Computed values

| Crystal | Symmetry | System | Method | Remark | Result | experiment |
|---|---|---|---|---|---|---|
| GaAl3N4 | P3m1, No. 156 | (0001) biaxial strain, ε = -0.5% | PET-MAD-S 1.6 (machine-learned potential) | - | ΔE vs. the undeformed cell 0.743 meV/atom; mean in-plane stress (negative in compression) -2.255 GPa | - |
| MgZnO2 | P3m1 | - | GGA-PBE | - | hole eff. mass (directional harmonic avg.) 0.841 m_0 | - |
| cubic CdS | F-43m, No. 216 | at a pressure of 2 GPa | GGA-PBEsol | without LO-TO splitting | top zone-centre optical mode 246 cm^-1 | CdS (F-43m): highest zone-centre phonon 246 cm⁻¹ (film, 4.1 nm, 100 K, in situ resonant Raman) |
| MgCO3 | Pnma, No. 62 | - | GGA-PBE | doubtful | hole eff. mass (directional harmonic avg.) 4.849 m_0 | - |
| GaS | - | sheet, +6% uniaxial strain in its plane, at right angles to a shortest lattice vector | r²SCAN | without LO-TO splitting | top zone-centre optical mode 350 cm^-1 | - |
| ZrVF6 | I4/mmm, No. 139 | - | MACE-MPA-0 (machine-learned potential) | - | atomic volume 17.7 Å³ per atom | ZrVF6 (Fm-3m): volume 16.74 Å³/atom (diffraction) |
| AuScCl4 | C2/m, No. 12 | - | PBE+D3(BJ) | - | unit-cell parameter a 11.71 angstrom; unit-cell parameter b 3.726 angstrom; unit-cell edge length c 7.190 angstrom; ρ_calc 4.073 g/cc; average nearest-neighbor distance 2.524 angstrom; interaxial angle β in the conventional cell 94.24 ° | - |
| InAlN2 | P3m1, No. 156 | - | PET-OMat-S (machine-learned potential) | - | min. optical phonon freq. at Γ (imag. as negative) 148.6 cm^-1 | - |
| HfTiWSi6 | P2, No. 3 | - | GGA-PBEsol | - | heat of formation -0.56 eV/atom | - |
| TiSiO4 | Imm2, No. 44 | - | r²SCAN | - | atomic volume 21.0 Å³ per atom | - |
| NaCl-type SnSe | - | +0.75% uniaxial strain parallel to [001] | PET-OMat-S (machine-learned potential) | - | atomic volume 27.9 Å³ per atom | unstrained SnSe (Fm-3m): volume 27.27 Å³/atom (diffraction) |
| PbCaTi2O6 | P4/mmm, No. 123 | - | r2SCAN+rVV10 | - | calculated energy band gap 2.34 eV | - |
| Mn4OF6 | Ccce, No. 68 | - | PBE+U | - | atomic volume 12.6 Å³ per atom | - |
| VOCl | - | free-standing 2D crystal | GGA-PBEsol | - | E_vac − EF 5.20 eV | - |
| InGaSe2 | P4/mmm | - | GGA-PBE | without LO-TO splitting | top zone-centre optical mode 141 cm^-1 | - |
| HfTiZr2O8 | I-42m, No. 121 | under uniaxial strain of +1.5% in the [001] direction, other dimensions fixed | GGA-PBEsol | - | calculated energy band gap 3.39 eV | - |